First-principles data

CsOsF<sub>6</sub> (space group R-3m), uniaxial strain ε = -0.5% along [1-100]
functional: AM05
largest spin moment on one atom: 1.954 μB
energy relative to the unstrained cell: 0.026 meV/atom
uniaxial stress, positive in tension: -0.101 GPa

α-MoB<sub>2</sub> (space group P6/mmm), +1.5% (11-20) biaxial strain
functional: r2SCAN
density of states within about 0.2 eV of the Fermi level: 0.493 states/eV per atom
mean Fermi velocity: 6.499 10⁵ m/s
energy relative to the unstrained cell: 7.631 meV/atom
mean in-plane stress, positive in tension: 9.143 GPa

C<sub>16</sub>H<sub>4</sub>Cl<sub>4</sub>Bi<sub>4</sub> (space group P-1)
functional: HSE06+D3(BJ)
remark: doubtful: it includes the strain energy of another functional's geometry
energy of formation: 0.4 eV/atom

Mn<sub>4</sub>Co<sub>3</sub>Ni (space group I4/mmm)
functional: HSE06
calculated band gap: 0.0 eV

Bi<sub>2</sub>S<sub>2</sub>Te (space group I4/mmm)
functional: HSEsol
calculated band gap: 0.0 eV

WRh<sub>4</sub> (space group I4/m)
functional: SevenNet-l3i5 (machine-learned potential)
bulk modulus: 272 GPa

NbMnNi<sub>2</sub> (space group I4/mmm), 120° magnetic spiral
functional: HSE06
remark: doubtful
energy relative to the parallel start: 218.0 meV per Mn atom

InGeSb (space group P6<sub>3</sub>mc)
functional: HSE06
remark: doubtful: it includes the strain energy of another functional's geometry
energy of formation: 0.1 eV/atom

Ti<sub>2</sub>SnP (space group P6<sub>3</sub>/mmc)
functional: PET-OMat-S (machine-learned potential)
lowest optical phonon at the zone centre (negative if imaginary): 73.65 cm⁻¹

CrMoN2 (space group P4/mmm), at 9 GPa
functional: LDA
net moment: 0.5 μB/atom

Co2C (space group Pnnm), +0.8% uniaxial strain along [001]
functional: r2SCAN
lattice constant a: 4.310 Å
lattice constant b: 4.317 Å
lattice constant c: 2.883 Å
density: 8.041 g/cm³
mean distance to the nearest neighbour: 1.882 Å
shortest distance from C to its first shell of neighbours: 1.882 Å
experimental value: Co2C (Pnnm): a = 4.447, b = 4.371, c = 2.897 Å (X-ray powder diffraction, on the paper's own axes); unstrained Co2C (Pnnm): density 7.67 g/cm³ (X-ray density)

Ba<sub>3</sub>ZnO<sub>4</sub> (space group Amm2)
functional: DD-r²SCANH
calculated smallest direct gap: 4.058 eV
median energy of the optical transitions: 10.08 eV

BaLaCuS<sub>2</sub>Se (space group Cmcm)
functional: PBEsol
volume: 26 Å³/atom

In<sub>3</sub>LaAs<sub>2</sub> (space group P-3m1)
functional: r2SCAN
reflectance at 589 nm: 66.78 %
refractive index at 589 nm: 1.976
extinction coefficient at 589 nm: 3.865
refractive index at 193 nm: 0.740
extinction coefficient at 193 nm: 2.138

CaPb<sub>2</sub>Te<sub>3</sub> (space group Immm)
functional: WC
hole mass (harmonic mean over directions): 0.166 m_e

Hf7TiC2N2 (space group Pmm2)
functional: MACE-MPA-0 (machine-learned potential)
lowest optical phonon at the zone centre (negative if imaginary): 29.83 cm⁻¹